[vdW-DF-cx] PtSSe (space group P21/m), sheet, 2 layers: theoretical smallest direct gap = 0.923 eV
[PBE] cubic SnRbCsCl6 (space group F-43m): mean electron effective mass = 0.63 electron masses
[revPBE+D3(BJ)] MgZnO2 (space group Pmc21), (010) surface, 17.0 Å film (remark: doubtful: it includes the strain energy of another functional's geometry): surface energy = 1.5 J/m²
[HSE06@PBE] monoclinic ordered Mg0.5Zn0.5I2 (space group P2/m), 2D slab, 2 layers thick: ionization potential = 6.7 eV
[LDA] rock-salt CsBr (space group Fm-3m): longitudinal speed of sound in a polycrystal = 2.565 km/s, transverse speed of sound in a polycrystal = 1.296 km/s, elastic Debye temperature = 123.2 K [expt.: CsBr (CsCl type, Pm-3m): longitudinal speed of sound 2.478 km/s (single crystal, 298 K, Hill average of single-crystal constants, ultrasonic pulse), transverse speed of sound 1.413 km/s (single crystal, 286 K, Hill average of single-crystal constants, ultrasonic pulse); CsBr (Pm-3m): Debye temperature 149 K (from elastic constants, ultrasonic elastic constants at low temperature)]
[PBE] monoclinic NiPdSi2 (space group P21/m) (remark: doubtful: it includes the strain energy of another functional's geometry): formation energy = -0.5 eV per atom
[PBE] orthorhombic NbTiP2 (space group Imm2), (100) surface, 9.9 Å slab: surface energy = 2.4 J/m²
[PBE] orthorhombic WTa2Si6 (space group C222), (001) surface, 13.0 Å slab: work function = 4.1 eV
[HSE06] Y2TaNbO8 (space group C2), Sc substituting for Y (site 1 of 2), 1 in 4: theoretical widest gap near the Fermi level = 5.093 eV, theoretical gap between filled and empty levels = 5.093 eV
[vdW-DF-cx] Na5InSe4 (space group P21/m): volume = 27 Å³ per atom
[r2SCAN] delafossite CuAlO2 (space group R-3m), Zn substituting for Cu, 1 in 7: substitution energy = 0.8 eV
[PBE+D3] orthorhombic SnMgO2I2 (space group Pmm2), 2D slab, 2 layers thick (remark: doubtful): work function = 5.7 eV
[PBE] Cr4MoW3N8 (space group P-3m1) (remark: doubtful): volume = 9 Å³ per atom
[r2SCAN] YInGa2N4 (space group I-4), Ca substituting for Y, 1 in 4: net spin moment of the cell = 0.999 μB, largest spin moment on one atom = 0.168 μB
[r2SCAN] Nb (space group Im-3m): lattice constant a = 3.305 Å [expt.: a = 3.301 Å (cubic)]
[PBE] trigonal Zn2CdMg3O6 (space group P3m1), Ni-for-Zn substitution (Ni_Zn) (site 1 of 2), 1 out of 6 (remark: doubtful: the moment doesn't fit the electron count, so bands are partly filled on this k-mesh): net spin moment of the cell = 2.125 μB, largest spin moment on one atom = 1.655 μB
[PBE+D3(BJ)] ZrSnS4 (space group P2/m): volume = 22 Å³ per atom
[spline MEAM (force field)] hcp Ti, (11-20) surface, 8.7 Å slab: surface energy = 1.7 J/m² [expt.: Ti (P63/mmc): mean surface energy 1.7 J/m²]
[r2SCAN] In3NAs2 (space group I-4m2): volume = 24 Å³ per atom
[PBE] monoclinic Cu5Mn (space group P2/m), (001) surface, 6.3 Å slab: work function = 4.6 eV
[LAK] orthorhombic PtHfSi (space group Pnma), (010) surface, 7.7 Å slab: work function = 4.6 eV
[LDA] NiPd (space group R-3m): formation energy = 0.1 eV per atom
[BLYP] orthorhombic NiPdFe (space group Imm2), (010) surface, 3.5 Å slab: net magnetic moment = 1.4 μB per atom
[rev-vdW-DF2] Ge2BiSb3Te8 (space group Cm), sheet, 1 layer: theoretical band gap = 0.3 eV